trigonal GeBi2Sb2Te7 (space group P3m1), tin atom occupying a bismuth lattice site (SnBi) (site 2 of 2), 1 out of 6 / DFT (r2SCAN) / theoretical widest gap near the Fermi level: 0.247 eV / theoretical gap between filled and empty levels: 0.000 eV
tetragonal HfZrGe2O8 (space group I-4) / MS2 / theoretical widest gap near the Fermi level: 4.186 eV / theoretical gap between filled and empty levels: 4.186 eV
monoclinic ordered MgS0.5Se0.5 (space group C2/m), neutral selenium vacancy (VSe), -2.4% biaxial strain in the (11-20) plane (cubic {110}), 72-atom supercell / DFT (r2SCAN) / theoretical widest gap near the Fermi level: 1.485 eV / theoretical gap between filled and empty levels: 1.485 eV
trigonal Zn3SSeTe (space group P3m1), neutral sulfur interstitial (S_i), supercell size: 36 atoms / PBE0@PBE / theoretical widest gap near the Fermi level: 1.909 eV / theoretical gap between filled and empty levels: 1.909 eV
orthorhombic ordered Sn0.5Ge0.5O2 (space group Cmmm) / DFT-PBEsol / theoretical widest gap near the Fermi level: 0.964 eV / theoretical gap between filled and empty levels: 0.964 eV
ScGa2AlO6 (space group Cm) / hybrid DFT (HSE06) / theoretical widest gap near the Fermi level: 5.208 eV / theoretical gap between filled and empty levels: 5.208 eV
beta-Ge3N4, selenium atom occupying a nitrogen lattice site (SeN) (site 1 of 2), 1 out of 16 / PBE+D3 / theoretical widest gap near the Fermi level: 0.624 eV / theoretical gap between filled and empty levels: 0.000 eV
trigonal CdZn3S3Te (space group P3m1) / GLLB-SC / theoretical widest gap near the Fermi level: 0.741 eV / theoretical gap between filled and empty levels: 0.741 eV
hexagonal ordered W0.5Mo0.5Se2 (space group P-6m2), arsenic atom occupying a selenium lattice site (AsSe) (next to 3 W), 1 out of 16 / PBE+D3(BJ) / theoretical widest gap near the Fermi level: 0.478 eV / theoretical gap between filled and empty levels: 0.000 eV; vs measured: W0.5Mo0.5Se2 (monolayer, P63/mmc): optical gap 1.63 eV (monolayer, 12 K, photoluminescence)
tetragonal AgGaTe2 (space group I-42d) / DFT-PBE / theoretical widest gap near the Fermi level: 0.320 eV / theoretical gap between filled and empty levels: 0.320 eV; vs measured: band gap 1.32 eV (chalcopyrite, 298 K, direct)
tetragonal ordered Hf0.25Ti0.75O2 (space group P-4m2), neutral hafnium vacancy (VHf), supercell size: 48 atoms / DFT-PBEsol / theoretical widest gap near the Fermi level: 1.711 eV / theoretical gap between filled and empty levels: 0.000 eV
triclinic Pb5CdS5Te (space group P1) / HSE06@PBE / theoretical widest gap near the Fermi level: 1.388 eV / theoretical gap between filled and empty levels: 1.388 eV
SnPt2S3Se3, neutral selenium vacancy (VSe) (site 3 of 3) in a sheet, supercell size: 27 atoms / DFT (r2SCAN) / theoretical widest gap near the Fermi level: 0.449 eV / theoretical gap between filled and empty levels: 0.449 eV
cubic NaBiF6 (space group Fm-3m), neutral bismuth vacancy (VBi), supercell size: 32 atoms / DFT (r2SCAN) (remark: doubtful) / theoretical widest gap near the Fermi level: 1.392 eV
trigonal Ga5AlAs6 (space group P3m1), lead atom occupying a gallium lattice site (PbGa) (site 5 of 5), 1 out of 15 / r2SCAN+rVV10 (remark: doubtful) / theoretical widest gap near the Fermi level: 0.448 eV
rhombohedral MgScAlO4 (space group R3m), neutral aluminum-on-scandium antisite (AlSc), supercell size: 28 atoms / HSEsol / theoretical widest gap near the Fermi level: 5.216 eV / theoretical gap between filled and empty levels: 5.216 eV
tetragonal PbTiO3 (space group P4mm) / DFT (LDA) / theoretical widest gap near the Fermi level: 1.620 eV / theoretical gap between filled and empty levels: 1.620 eV
rhombohedral ordered Cd0.5Hg0.5S (space group R3m) / hybrid DFT (HSE06) / theoretical widest gap near the Fermi level: 1.217 eV / theoretical gap between filled and empty levels: 1.217 eV
InAlN2 (space group I-42d) / HSE06@PBE / theoretical widest gap near the Fermi level: 2.509 eV / theoretical gap between filled and empty levels: 2.509 eV; vs measured: Al0.5In0.5N (alloy, wurtzite, P63mc): optical gap 2.56 eV (film, sputtered on sapphire, degenerate n-type 10^20-10^21 cm-3, Burstein-Moss shifted)
monoclinic SrTaNO2 (space group C2/m) / r2SCAN+rVV10 / theoretical widest gap near the Fermi level: 1.478 eV / theoretical gap between filled and empty levels: 1.478 eV; vs measured: SrTaNO2 (tetragonal perovskite, I4/mcm): band gap 2.1 eV (powder, diffuse reflectance)
InGa2Al3N6 (space group Cm), Ge substituting for Ga (site 2 of 2), 1 in 6 / DFT (r2SCAN) / theoretical widest gap near the Fermi level: 2.279 eV / theoretical gap between filled and empty levels: 0.000 eV
orthorhombic ordered WSe1.5Te0.5 (space group Pmn21) / PBE+D3(BJ) / theoretical widest gap near the Fermi level: 0.833 eV / theoretical gap between filled and empty levels: 0.833 eV
W4S5Se3 (space group Pm), V substituting for W (site 3 of 4), 25% V / DFT (LDA) / theoretical widest gap near the Fermi level: 0.599 eV / theoretical gap between filled and empty levels: 0.000 eV
triclinic Si (space group P-1) / HSE06@PBE / theoretical widest gap near the Fermi level: 0.782 eV / theoretical gap between filled and empty levels: 0.782 eV; vs measured: Si (cubic, Fd-3m): band gap 1.12 eV (298 K)